DFT results

intermetallic AgAl3 (space group No. 12), neutral Al vacancy (next to 4 Ag and 8 Al), 36-atom host supercell by GGA-PBE → mean outward NN displacement Δr around the defect -0.045 Å, largest host-atom relaxation distance 0.105 Å
GaAl2P3 (gallium aluminum phosphide) (space group No. 156), (11-20) surface plane, thickness t = 9.7 Å by GGA-PBEsol → E_vac − E_CBM 4.71 eV
Hf2TaC3 (hafnium tantalum carbide) (space group No. 164), (10-10) surface plane, thickness t = 11.1 Å by GGA-PBEsol → density of electronic states g(E) within roughly 0.2 eV on either side of the Fermi level 0.342 states/eV per atom
2H-gallium monophosphide by MACE-MPA-0 (machine-learned potential) → formation energy from the elements -0.42 eV atom⁻¹ [observed: GaP (F-43m): formation enthalpy -103.8 kJ/mol, or -0.5379 eV/atom (from red phosphorus)]
GeSi2Sn (space group No. 115), neutral antisite Sn on the Si sublattice, (001)-oriented, in-plane biaxial strain of +2.4%, supercell size 32 atoms by DFT-LDA → mean outward NN displacement Δr around the defect 0.158 Å, largest host-atom relaxation distance 0.160 Å
AlAsO4 (space group P3121) by MACE-MPA-0+D3(BJ) (machine-learned potential) → cell volume per atom 13.9 Å^3/atom [observed: volume 13.66 Å³/atom (diffraction)]
Cd4S2SeTe (space group No. 6) by r2SCAN meta-GGA → Debye temperature derived from elastic moduli 190.9 K
eta-AuSn4 (space group No. 68), (0 0 1) surface plane, thickness t = 13.0 Å by optB88-vdW (remark: doubtful) → density of electronic states g(E) within roughly 0.2 eV on either side of the Fermi level 0.542 states/eV per atom
COZr6 (space group No. 149) by SCAN (remark: doubtful: it includes the strain energy of another functional's geometry) → mixing energy relative to Zr3O and Zr3C in the P6322 structure -29.04 meV/atom
BeZnO2 (space group P3m1), Li substituting for Be, 1 in 9 by GGA-PBE → substitution energy 2.12 eV
Ge3N4 (space group I-43d), neutral N vacancy, 28-atom cell, Ge-rich by PET-OMat-S (machine-learned potential) → formation energy 2.10 eV
HfZrC2 (hafnium zirconium carbide) (space group No. 166), neutral O interstitial, 28-atom host supercell, chemical potentials taken from the elemental phases by MACE-MPA-0 (machine-learned potential) → formation energy 0.16 eV
GeBi3SbTe7 (space group P3m1), neutral Sb-on-Bi antisite (site 3 of 3), 36-atom cell, from the pure elements by DFT-LDA (remark: doubtful: it includes the strain energy of another functional's geometry) → formation energy 0.25 eV
fcc aluminium by GGA-PBE → a 4.042 Å, ρ 2.713 g/cm3, avg. NN distance r_NN 2.858 Å, mean interatomic distance between aluminum and its 12 nearest neighbouring atoms 2.858 Å [observed: a = 4.05 Å (fcc, 298 K, X-ray diffraction), density 2.7 g/cm³ (cubic, 293 K)]
Pb2SeTe (space group P-1) by HSE06@PBE → calculated lowest direct bandgap 0.905 eV [observed: PbSe0.5Te0.5 (alloy, Fm-3m): band gap 0.3 eV (300 K, optical gap)]
HfTiO4 (hafnium titanate) (space group No. 12) by CHGNet 0.3.0+D3(BJ) (machine-learned potential) → cell volume per atom 13.2 Å^3/atom